Simulation summary

- TlCuAsCl6 [C2]: r²SCAN+rVV10 electron density of states mass 9.8 m_e, effective density of conduction states at 300 K 7.7e+20 per cm³, distance to the next conduction band of its spin 2.20 eV, hole mass 1.9 m_e, hole density of states mass 3.2 m_e, effective density of valence states at 300 K 1.4e+20 per cm³
- Na2GaVF8 [Cmmm, orthorhombic]: HSE06 sizes of the largest moments within atomic spheres (V) 1.50 μB
- CaTaPd6 [P4/mmm, tetragonal]: r2SCAN elastic constant (C11) 229 GPa, elastic constant (C12) 117 GPa, elastic constant (C13) 110 GPa, elastic constant (C33) 212 GPa, elastic constant (C44) 78.7 GPa, elastic constant (C66) 94.6 GPa
- Pd2Pt8Al [Immm, orthorhombic]: r2SCAN formation energy -0.2 eV per atom
- Au2SbTe [R3m]: r2SCAN nearest neighbours (Au–Sb) 2.74 Å, nearest neighbours (Au–Au) 2.80 Å, nearest neighbours (Au–Te) 2.81 Å
- HfZrSnN [P-6m2, hexagonal]: r2SCAN colour CIELAB (L*) 78, colour CIELAB (a*) -1, colour CIELAB (b*) -3, colour CIELAB (C*) 3
- half-Heusler TaFeSb: r2SCAN distance to the next valence band 0.00 eV
- Ba6AuN [P-31m]: r²SCAN+rVV10 plasma frequency 1.80 eV, rms Fermi velocity 2.40 ×10⁵ m/s, resistivity times mean free path 40.1 ×10⁻¹⁶ Ω m², lowest plasma frequency 1.52 eV, highest plasma frequency 2.26 eV, resistivity times mean free path along best axis 28.3 ×10⁻¹⁶ Ω m²
- LiAuI4 [P2_1/c, monoclinic]: r²SCAN+SOC valence spin splitting 0.00 meV, valence spin splitting coefficient α 0.00 eV Å, conduction spin splitting 0.00 meV, conduction spin splitting coefficient α 0.00 eV Å
- La2PdPt4Sn3 [P-4m2, tetragonal]: r2SCAN formation energy -0.9 eV per atom
- CrCoNi3 [P2_1/m, monoclinic]: r2SCAN nearest neighbours (Co–Ni) 2.44 Å, nearest neighbours (Ni–Ni) 2.46 Å, nearest neighbours (Cr–Ni) 2.47 Å
- BaPdWO6 [P312, trigonal]: r2SCAN nearest neighbours (W–O) 1.92 Å, nearest neighbours (Pd–O) 2.00 Å, nearest neighbours (Ba–O) 2.69 Å
- NbO2 [I4_1/a, tetragonal]: HSE06 calculated least direct gap 1.57 eV, calculated band gap with spin-orbit coupling 1.27 eV; vs experiment: NbO2 (distorted rutile, body-centred tetragonal, I41/a): band gap = 0.88 eV (film, resistance versus temperature)
- Ag2CoCr2S6 [C2/m, monoclinic]: r2SCAN (remark: metallic, and in good metals electrons carry most of the heat) bulk over shear modulus 3.34, longitudinal sound speed 4.40 km/s, transverse sound speed 2.04 km/s, mean sound speed 2.29 km/s, Debye temperature 254 K, minimum lattice thermal conductivity 0.65 W/(m K)
- mazorite (Ba3(PO4)2): r2SCAN hole mass (in the ab plane) 4.9 m_e, hole mass (along c) 1.8 m_e
- RbLaTeSe [R3m, rhombohedral]: r²SCAN+rVV10 shifted to the HSE06 gap refractive index at 589 nm (across c) 2.61, refractive index at 589 nm (along c) 2.40